r²SCAN-L run on ordered HfZrCSe0.5S0.5 in P-6m2, no. 187, ordering with P-6m2 symmetry, 37% of pairs unlike finished: near-Fermi-level density of states (DOS, window half-width ≈ 0.4 eV) = 0.224 states/eV per atom
TM run on C14H8AuBi6O2 in P-1, no. 2, under 3 GPa finished: near-Fermi-level density of states (DOS, window half-width ≈ 0.4 eV) = 0.128 states/eV per atom
DFT (r2SCAN) run on Pd3WSe5 in R3 finished: formation energy = -0.04 eV per atom
DFT (r2SCAN) run on MgZnSe2 in P4/mmm finished: volumetric mass density = 5.230 g/cc, avg. NN distance rNN = 2.697 Å, lattice parameter a = 3.815 Å, unit-cell parameter c = 5.403 Å, average Zn-site bond length (6 nearest neighbors) = 2.699 Å
MACE-MPA-0 (machine-learned potential) run on PbGe3O8 in C2/m, no. 12 finished: volume per atom = 10.9 Å^3/atom
SCAN+rVV10 run on NbRu2Cu in P4/mmm, no. 123 finished: near-Fermi-level density of states (DOS, window half-width ≈ 0.2 eV) = 0.849 states/eV per atom, mean Fermi velocity ⟨vF⟩ = 3.683 10⁵ m/s
SevenNet-0 (machine-learned potential) run on Y2AlBN4 in P-6m2, no. 187 finished: lowest zone-centre optic mode frequency (negative when imaginary) = -553.6 cm⁻¹
hybrid DFT (HSE06) run on SiO2 in P6322, -0.8% uniaxial strain along [11-20] finished: average lateral strain = -0.034 %
hybrid DFT (HSE06) run on NaMnAs2 in I4/mmm, no. 139, under 1.5 GPa finished: calculated energy gap = 0.00 eV
DFT (r2SCAN) run on Ag2ScAlS2Te2 in C2 finished: harmonic mean of the directional hole effective masses = 0.869 m_0
DFT (r2SCAN) run on SnCd2STe2 in Imm2, on the lattice of SnGe2STe2 finished: near-Fermi-level density of states (DOS, window half-width ≈ 0.2 eV) = 0.195 states/eV per atom
sX-LDA run on Ge3S5Se in R3, no. 146 finished: calculated energy gap = 0.84 eV
DFT (LDA) run on TiNi7 in P-6m2, no. 187 finished: magnetic moment per atom = 0.13 Bohr magnetons per atom
DFT (r2SCAN) run on SnCd3SeTe3 in R3m finished: electron effective mass = 0.15 m_0
DFT (r2SCAN) run on PdIn2Br4Cl2 in I4/mmm, no. 139, under uniaxial strain of -1.5% in the [001] direction, other dimensions fixed finished: strain energy Es = 0.661 meV per atom, uniaxial stress (+ tensile, − compressive) = -0.395 GPa
SevenNet-0 (machine-learned potential) run on CsBe4Bi3 in P4/mmm, no. 123 (remark: without LO-TO splitting) finished: highest optical phonon frequency at Γ = 381 cm⁻¹
HLE16 run on Li2HgSiSe3Te in P1, no. 1, ordering with P1 symmetry, 50% of pairs unlike finished: electron effective mass = 0.26 m_0
DFT (PBEsol) run on MoTiGaC in P-3m1 finished: volume per atom = 13.1 Å^3/atom
hybrid DFT (HSE06) run on ordered Si0.5Ge0.5 in P-6m2, no. 187 (remark: without LO-TO splitting) finished: highest optical phonon frequency at Γ = 475 cm⁻¹; vs experiment: Si0.5Ge0.5 (diamond-type random alloy, Fd-3m): highest zone-centre phonon = 490 cm⁻¹ (film, 300 K, Raman scattering)
MACE-MPA-0 (machine-learned potential) run on Li2TlAsI6 in R-3, no. 148 finished: GH = 5.89 GPa, E_Hill = 14.88 GPa, second-order elastic constant C11 = 25.15 GPa, second-order elastic constant C12 = 7.78 GPa, second-order elastic constant C13 = 5.25 GPa, second-order elastic constant C33 = 13.05 GPa
DFT (PBEsol) run on KZnCoH6 in P312, no. 149, under 20 GPa finished: volume per atom = 7.1 Å^3/atom
MS2 run on Zr2MoSi2 in P4/mbm, no. 127 finished: near-Fermi-level density of states (DOS, window half-width ≈ 0.2 eV) = 0.355 states/eV per atom
PET-OMat-S (machine-learned potential) run on SrMnP2 in I4/mmm, no. 139, under 1.5 GPa finished: volume per atom = 18.7 Å^3/atom
MACE-MPA-0 (machine-learned potential) run on TiRh3 in Pm-3m, +2.4% biaxial strain in the (110) plane finished: volume per atom = 14.9 Å^3/atom; vs experiment: unstrained TiRh3 (Pm-3m): volume = 13.96 Å³/atom (diffraction)
hybrid DFT (HSE06) run on Ga3PBi2 in P4/mmm, no. 123 finished: volume per atom = 22.5 Å^3/atom
WC run on Co6GaAl5 in Cmmm, +1% biaxial strain in the (001) plane finished: near-Fermi-level density of states (DOS, window half-width ≈ 0.4 eV) = 0.527 states/eV per atom
OFR2 run on TiCoPtAl in F-43m, no. 216, uniaxially strained by +2.4% along [001] finished: near-Fermi-level density of states (DOS, window half-width ≈ 0.2 eV) = 0.338 states/eV per atom, mean Fermi velocity ⟨vF⟩ = 2.543 10⁵ m/s, spin polarisation near the Fermi level = 36.61 %, maximum spin magnetic moment on a single atom = 1.517 μB, strain energy Es = 2.953 meV per atom, uniaxial stress (+ tensile, − compressive) = 2.803 GPa
DFT (PBEsol) run on In2NP in P3m1, no. 156, ordering with P3m1 symmetry, 38% of pairs unlike finished: formation energy = 0.04 eV per atom
DFT (LDA) run on BaCaRuInO6 in F-43m, no. 216 (remark: not the ground state) finished: calculated energy gap = 0.00 eV
DFT (r2SCAN) run on Ti3Mo5 in Pbam, no. 55 finished: volume per atom = 15.9 Å^3/atom
hybrid DFT (HSE06) run on B4BiAsSb2 in Amm2, +0.8% biaxial strain in the (001) plane finished: d_max from As to its first coordination shell = 2.206 Å, perpendicular strain ε⊥ along the (001) normal = -0.474 %
hybrid DFT (HSE06) run on IrRu4Ag in P3m1, on the lattice of IrCo4Ag finished: calculated energy gap = 0.00 eV